[PBE0@PBE] BiAgI4 in #74, +4.5% shear strain between [100] and [001]: calculated min. direct gap = 2.949 eV [expt.: BiAgI4 (alloy, Fd-3m): smallest direct gap 1.8 eV (film, UV-vis absorption)]
[PBE+D3] Si2CO6 in #5, +2.4% uniaxial strain along [010], other dimensions held: electron effective mass m* = 0.55 m0
[PET-OMat-S (machine-learned potential)] B20 OsSi (remark: without LO-TO splitting): maximum zone-center phonon frequency (no LO-TO splitting) = 469 cm^-1
[DFT-PBEsol] BaTe3 in P-421m: isotropic shear modulus μ (Hill approximation) = 20.05 GPa, E_Hill = 50.04 GPa, single-crystal elastic constant C11 = 48.29 GPa, single-crystal elastic constant C12 = 29.00 GPa, single-crystal elastic constant C13 = 24.39 GPa
[DFT-r2SCAN] MgZn3SSe3 in Pm, +2% biaxial strain in the (001) plane: volume per atom = 23.0 Å³/atom
[DFT-PBEsol] Ge-II: volume per atom = 18.3 Å³/atom [expt.: Ge (Fd-3m): volume 22.63 Å³/atom (298 K, diffraction)]
[optB88-vdW] ordered W0.75Mo0.25Se2 in #194 (remark: doubtful: it includes the strain energy of another functional's geometry): ΔE vs. Pmm2 order = -0.496 meV/atom
[vdW-DF-C09] FePS3 in C2/m (remark: not the ground state): volume per atom = 18.4 Å³/atom [expt.: volume 19.57 Å³/atom (diffraction)]
[MACE-MPA-0 (machine-learned potential)] LiAu7O4 in C2/m: lowest optical-branch frequency at the BZ center (negative for an imaginary mode) = 24.73 cm^-1
[DFT-PBE] Cd2CaAs2 in #164, -0.5% biaxial strain in the (0001) plane (remark: doubtful: the gap is so narrow that the bands may be inverted): hole effective mass (harmonic mean over directions) = 0.059 m0
[DFT-PBEsol] PbSnGe2 in #25: D(E) averaged from about 0.2 eV below to about 0.2 eV above EF = 0.192 states/eV per atom, mean Fermi velocity ⟨vF⟩ = 5.677 10⁵ m/s
[PET-OMat-S (machine-learned potential)] ZrSi5C5Sn in #8: E_f = 0.12 eV/atom